## CsBH4 [F-43m, cubic]
r2SCAN results
enthalpy of formation: -0.5 eV per atom
expt.: CsBH4 (Fm-3m): formation enthalpy -264 kJ/mol, or -0.456 eV/atom (298 K)

## Sr3V2O6 [I4/mmm]
BEEF-vdW results
DOS within ~0.4 eV of EF: 0.454 states/eV per atom
spin polarisation in the vicinity of the Fermi level: 75.46 %
maximum local spin moment: 1.567 Bohr magnetons

## MgGePAs [R3m]
HSE06 results
remark: doubtful: it includes the strain energy of another functional's geometry
enthalpy of formation: -0.3 eV per atom

## K2CN2 [C2/m]
PBEsol results
volume: 18 Å³ per atom

## wurtzite InP [P63mc], +1% uniaxial strain along [1-100]
HSE06 results
calculated direct gap Eg,dir: 1.396 eV
expt.: InP (P63mc): band gap 1.42 eV (nanostructure, 300 K, photoluminescence)

## Ni7Ag [Fm-3m], on the lattice of Pd7Ag
LDA results
net magnetization: 0.6 Bohr magnetons per atom

## TaPd2 [Immm, orthorhombic]
optB88-vdW results
volume: 16 Å³ per atom
expt.: volume 15.36 Å³/atom (diffraction)

## SiTe [Cmc21], -3% biaxial strain in the (010) plane
rev-vdW-DF2 results
remark: without LO-TO splitting
highest phonon wavenumber at q = 0 (without LO–TO splitting): 517 cm^-1